Compound, Symmetry, Case, Theory, Remark, Result, experiment
Cd3ZnSe2Te2, P3m1, "Cu substituting for Zn, 1 in 4", DFT-r2SCAN, -, unit cell dimension a 4.377 Å; c-axis lattice parameter 14.53 Å; ⟨d⟩ from the doped site to its 4 NNs 2.546 Å; relative change in volume per atom -0.856 %, -
Ge3Si7, Cm, "B substituting for Si (site 2 of 7), 1 in 21", PET-OMat-S (machine-learned potential), -, substitutional energy 0.73 eV, -
orthorhombic SnS, "Pnma, #62", -, DFT-PBE, -, volume 25.5 Å³/atom, volume 24.54 Å³/atom (diffraction)
AgCoNiAl3, P3m1, "(11-20) surface, 6.3 Å film", DFT-PBE, -, mean density of states in a window of roughly ±0.2 eV centred on E_F 0.669 states/eV per atom, -
Ge6TeSe5, "Cm, #8", "neutral Ge vacancy (site 4 of 4), supercell size: 36 atoms, reference: pure elements", DFT-PBEsol, -, defect formation energy 0.71 eV, -
Sc6In2CN, "Fm-3m, #225", -, DFT-PBEsol, -, "mean density of states in a window of roughly ±0.4 eV centred on E_F 0.333 states/eV per atom; E_mix (ref. Sc3InN and Sc3InC, both Pm-3m) -10.09 meV/atom", -
ZnSiCS, -, "(11-20) film, about 8 Å thick (on the ordered crystal's own axes), with Se for the outermost S", DFT-PBEsol, -, conduction band minimum below the vacuum level 3.97 eV, -
SnSi3, "Fmm2, #42", "Ga substitutional on Sn, with 25% gallium", revPBE, -, theoretical highest occupied to lowest unoccupied eigenvalue gap 0.000 eV, -
(10-10)-oriented Hf3CN2 surface, "P6322, #182", slab thickness = 4.7 Å, DFT-PBEsol, -, specific surface energy 3.33 J/m2, -
Li4ZrTiSi2O10, "P4mm, #99", -, revTPSS, -, hole conductivity effective mass (directional harmonic mean) 1.517 m_e, -
(11-20)-oriented Si3C surface, "R3m, #160", slab thickness = 8.2 Å, DFT-PBEsol, -, average distance from each atom to its closest neighbor 1.996 Å; film thickness (nucleus to nucleus) 8.004 Å; separation of the closest pair of atoms 1.825 Å, -
TiTa2Nb2N5, C2/m, "O substituting for N (next to 2 Nb, 3 Ta and 1 Ti), 20% O", DFT-PBEsol, -, mean density of states in a window of roughly ±0.4 eV centred on E_F 0.354 states/eV per atom, -
(0001)-oriented ScInO3 surface, "R-3, #148", slab thickness = 14.3 Å, DFT (LDA), -, IP 6.54 eV, -
TaNbTc2, Fm-3m, "(110) surface, 9.0 Å film", SevenNet-0 (machine-learned potential), -, specific surface energy 2.07 J/m2, -
(110)-oriented TiRuNiAl surface, "P4mm, #99", slab thickness = 6.4 Å, DFT (LDA), doubtful: it includes the strain energy of another functional's geometry, specific surface energy 2.24 J/m2, -
Ca2PbF6, P-3m1, "(10-10) surface, 7.0 Å film", DFT-PBE, -, specific surface energy 0.50 J/m2, -